How well do first-principles methods describe Cu2C2N3H2Br2 (C2/c)?

### Volume
| source | value | notes |
|---|---|---|
| experiment | 14.21 Å³/atom | 90 K, diffraction |
| r²SCAN | 14.52 Å³/atom | calculated |